formula  space group  theory  result  experiment
monoclinic C5Cr6  No. 12  SevenNet-l3i5 (machine-learned potential)  mean atomic volume 9.3 Å^3/atom  -
hexagonal Ga3La3Pd2Rh  No. 189  OFR2  N(E) within ~0.2 eV of E_F 0.580 states/eV per atom  -
trigonal Ga2SeTe  No. 156  HSE06+D3  calculated band gap E_g 1.18 eV  GaTe0.5Se0.5 (alloy, monoclinic, C2/m): band gap 1.8 eV (nanostructure, photoluminescence)
monoclinic AgGaHg2SSe3  No. 8  PET-OMat-S (machine-learned potential)  formation enthalpy -0.32 eV per atom  -